Computed values

- ordered Ga0.25Al0.75N in P-43m, no. 215, biaxially strained by +0.75% in the (111) plane: HSE06+BSE n at 589 nm including e–h interaction 2.281
- argutite (germanium(IV) oxide), -1% axial strain in the [001] direction: G0W0+BSE n at 589 nm including e–h interaction 1.923; vs experimental value: unstrained GeO2 (crystalline, 6-coordinated Ge, P42/mnm): refractive index = 2.016 (at 589 nm, mean over crystal directions if anisotropic)
- Sn2Ge3SiN8 in R3m, -0.75% uniaxial strain along [0001]: HSE06+BSE n at 589 nm including e–h interaction 2.557
- CuAu-ordered Al0.5Ga0.5N: HSE06+BSE n at 589 nm including e–h interaction 2.253
- ordered Ba0.75Sr0.25O in Pm-3m, no. 221: HSE06+BSE n at 589 nm including e–h interaction 2.073
- ringwoodite (dimagnesium silicate): HSE06+BSE n at 589 nm including e–h interaction 1.766; vs experimental value: Mg2SiO4 (forsterite): refractive index = 1.65 (approximate mean index)
- BeSe (beryllium selenide) in P4/nmm, no. 129: HSE06+BSE n at 589 nm including e–h interaction 2.518
- ordered Mg0.5Zn0.5O in P3m1, no. 156: HSE06+BSE n at 589 nm including e–h interaction 1.989
- Li3ClI2 in Imm2, no. 44, +1.5% biaxial (001) strain at constant perpendicular cell length: HSE06+BSE n at 589 nm including e–h interaction 1.974
- Sc3Al2GaN6 in P3m1: HSE06+BSE n at 589 nm including e–h interaction 2.475
- ordered In0.5GaAl0.5O3 in R-3, no. 148, biaxially strained by +0.75% in the (0001) plane: HSE06+BSE n at 589 nm including e–h interaction 1.999
- InGaZnO4 (indium gallium zinc oxide) in R3m, no. 160, at 10 GPa: G0W0+BSE n at 589 nm including e–h interaction 1.973
- Sn3Si3N8 in R-3m: HSE06+BSE n at 589 nm including e–h interaction 2.548
- InSr2SbO6 in C2/m, no. 12: G0W0+BSE n at 589 nm including e–h interaction 1.974
- BeZnS2 in Pmn21: HSE06+BSE n at 589 nm including e–h interaction 2.571
- ZrGeO4 (zirconium orthogermanate) in Cmmm, no. 65, biaxially strained by +0.8% in the (010) plane: HSE06+BSE n at 589 nm including e–h interaction 2.152
- Al2BiLaO6 in R3, no. 146: HSE06+BSE n at 589 nm including e–h interaction 2.395
- AlN (aluminium nitride) in Fm-3m, no. 225: HSE06+BSE n at 589 nm including e–h interaction 2.381; vs experimental value: AlN (P63mc): refractive index = 2.15 (infrared)
- Ba2H3I in P-3m1, no. 164: HSE06+BSE n at 589 nm including e–h interaction 2.337
- anticotunnite dilithium sulfide, biaxially strained by -1% in the (100) plane: HSE06+BSE n at 589 nm including e–h interaction 2.390
- ZrBa2GeO6 in Fm-3m, no. 225, using the Ba2ZrSnO6 cell parameters: G0W0+BSE n at 589 nm including e–h interaction 2.212
- YAl2InO6 in R-3: HSE06+BSE n at 589 nm including e–h interaction 1.961
- ordered Sr0.5Ca0.5O in P4/nmm, no. 129, 2:2 superlattice: HSE06+BSE n at 589 nm including e–h interaction 2.074
- Zn4AsPN6 in Cm, no. 8, biaxially strained by -1% in the (010) plane: HSE06+BSE n at 589 nm including e–h interaction 2.372
- beta-strontium dibromide: HSE06+BSE n at 589 nm including e–h interaction 2.012
- orthorhombic BeSiN2 in Pna21, at 10 GPa: HSE06+BSE n at 589 nm including e–h interaction 2.150
- α-gallium sesquioxide in R-3c, no. 167: HSE06+BSE n at 589 nm including e–h interaction 2.087; vs experimental value: Ga2O3 (R-3c): refractive index = 2.01 (film, 269 nm, at 633 nm, spectroscopic ellipsometry)
- ordered In0.25Al0.75N in Pm, no. 6: HSE06+BSE n at 589 nm including e–h interaction 2.316
- CdZnAl4O8 in R3m: HSE06+BSE n at 589 nm including e–h interaction 1.863
- ordered MgS0.25Se0.5Te0.25 in P-4m2, no. 115: HSE06+BSE n at 589 nm including e–h interaction 2.480
- AlS in P63/mmc, at 6 GPa: HSE06+BSE n at 589 nm including e–h interaction 2.973
- wurtzite GaN in P63mc: G0W0+BSE n at 589 nm including e–h interaction 2.498; vs experimental value: refractive index = 2.6 (near the band-gap wavelength)